Simulation summary

We ran DFT-PBEsol on ZrTa2Ga4 (I4/mmm) and found that its C33 is 284.9 GPa, its C44 is 80.78 GPa, its polycrystalline Poisson's ratio ν (Hill average) is 0.252, its speed of sound (longitudinal, polycrystalline) is 5.131 km s⁻¹, its transverse sound velocity vt of the polycrystalline aggregate is 2.957 km s⁻¹ and its θD from the mean sound velocity is 382.6 K.
We ran DFT-r2SCAN on Ba2Ga2O5 (C2/m) (remark: without LO-TO splitting) and found that its ω_max(Γ) is 653 cm⁻¹.
We ran DFT-r2SCAN on La2C2N4ClF (Pm) and found that its static dielectric constant ε0 is 14.
We ran TASK on VInPF6 (P3) and found that its highest spin magnetic moment among all atomic sites is 2.771 μ_B.
When HgZnSTe (I212121) (-0.75% uniaxial strain along [001]) is calculated with DD-r2SCANH, the theoretical minimum direct energy gap is 1.276 eV.
We ran DFT-HSE06 on Sc2RuNi (P4/mmm) (at 10 GPa) (remark: without LO-TO splitting) and found that its ω_max(Γ) is 352 cm⁻¹.
We ran DD-r2SCANH on CsBeP (P4/nmm) and found that its theoretical minimum direct energy gap is 1.244 eV.
When Y2IrAgC (P4/mmm) is calculated with r2SCAN+SOC, the theoretical E_gap is 0.0 eV.
When AgIr7 (P4/mmm) (-0.5% biaxial strain in the (110) plane) is calculated with DFT-r2SCAN, the lattice constant a is 2.724 Å, the lattice constant c is 15.63 Å, the ρ is 20.82 g/cm³, the ⟨dNN⟩ is 2.680 Å, the min. Ir–1NN distance is 2.648 Å and the largest Ir–ligand distance in the first coordination shell is 2.887 Å.
When Pb2CdI6 (P-31m) (at 3 GPa) is calculated with rVV10, the volume per atom is 36 Å³ per atom.
We ran PET-MAD-S 1.6 (machine-learned potential) on TlVF6 (R-3m) (on the lattice of TlTaF6) (remark: without LO-TO splitting) and found that its ω_max(Γ) is 653 cm⁻¹.
Experimentally, Sr2FeTaO6 (alloy, Pnma) has a band gap of 2.08 eV (nanostructure, diffuse reflectance). When Sr2FeTaO6 (Fm-3m) is calculated with PBEsol+U (remark: not the ground state), the theoretical E_gap is 2.0 eV.
We ran PET-OMat-S (machine-learned potential) on Ni3AgN (Pm-3m) (-1.5% biaxial strain in the (001) plane) and found that its total energy per atom referenced to zero strain is 4.847 meV/atom and its avg. in-plane stress (+ = tension) is -4.842 GPa.
We ran DFT-PBEsol on Al4Sb3As (P21) and found that its arithmetic mean of the Voigt and Reuss shear moduli is 32.31 GPa, its Young's modulus (Voigt–Reuss–Hill average) is 81.40 GPa, its enthalpy of mixing ΔH_mix from the Pa-3 end members AlAs and AlSb is 14.71 meV/atom, its polycrystalline Poisson's ratio ν (Hill average) is 0.260, its empirical Vickers hardness estimate is 4.879 GPa and its speed of sound (longitudinal, polycrystalline) is 4.671 km s⁻¹.
We ran DFT-HSE06 on TaAu5 (C2/m) (at 12 GPa) and found that its mean density of states in a window of roughly ±0.2 eV centred on EF is 0.303 states/eV per atom.
As measured, unstrained AlCu (C2/m) has a volume of 14.03 Å³/atom (diffraction). When AlCu (P6/mmm) (+1.2% uniaxial strain along [1-100]) is calculated with DFT-r2SCAN, the volume per atom is 15 Å³ per atom.
When Cu2MnGeSe4 (I-42m) is calculated with PBEsol+SOC, the magnetization M is 0.6 Bohr magnetons per atom.
When Al3As2Sb (P3m1) is calculated with DFT (LDA), the transverse sound velocity vt of the polycrystalline aggregate is 3.019 km s⁻¹ and the θD from the mean sound velocity is 345.3 K.
We ran DFT-r2SCAN on Pt2PdGe (Fmmm) and found that its heat of formation is -0.4 eV atom⁻¹.
When In3Al4P4As3 (R3m) (at 1 GPa) is calculated with PET-OMat-S (machine-learned potential), the volume per atom is 24 Å³ per atom.
We ran r2SCAN+SOC on Sn5S4Se (I4/mmm) (remark: doubtful: it includes the strain energy of another functional's geometry) and found that its heat of formation is -0.4 eV atom⁻¹.
When Ti2Ge (P-62m) is calculated with PET-OMat-S (machine-learned potential), the heat of formation is -0.6 eV atom⁻¹.
In experiments on MgSiO3 (enstatite (orthorhombic)), the refractive index is 1.65 (at 589 nm, single value). When MgSiO3 post-perovskite (Cmcm) is calculated with HSE06+BSE, the binding energy E_bind of the lowest momentum-direct exciton is 0.506 eV, the lowest bright exciton energy is 6.533 eV and the real part of the complex refractive index at 589 nm with excitonic effects is 1.817.
In the lab, PbSnO3 (Fd-3m) shows a volume of 15.39 Å³/atom (diffraction). We ran DFT-r2SCAN on PbSnO3 (R3m) (remark: doubtful: two programs disagree under PBEsol) and found that its volume per atom is 14 Å³ per atom.
We ran DFT (LDA) on Na6Ga2As3P (Cm) (remark: doubtful: it relaxed to a cell whose proportions differ from the given one's by over 8%) and found that its heat of formation is -0.5 eV atom⁻¹.
When ZrPtGe (F-43m) (at 1.5 GPa) is calculated with LDA (VWN)+SOC, the theoretical E_gap is 1.0 eV.
We ran DFT-HSE06 on Si2Te (Cmcm) (at 4 GPa) and found that its mean density of states in a window of roughly ±0.2 eV centred on EF is 0.066 states/eV per atom.
When PbGe2SSe2 (P-3m1) is calculated with optB88-vdW, the volume per atom is 25 Å³ per atom.
We ran DFT-r2SCAN on InAl4As4Sb (R3m) and found that its harmonic average of the effective mass of holes over crystal directions is 0.262 m0.
We ran AM05 on Mg3TeS2 (Cmc21) and found that its heat of formation is -1.2 eV atom⁻¹.
As measured, unstrained CdO (Fm-3m) has a volume of 12.94 Å³/atom (diffraction). We ran r2SCAN+D3(BJ) on rock-salt CdO (-2.4% uniaxial strain along [001]) and found that its volume per atom is 13 Å³ per atom.
When RuCuO3 (Pmmm) is calculated with DFT-r2SCAN, the theoretical E_gap is 0.0 eV.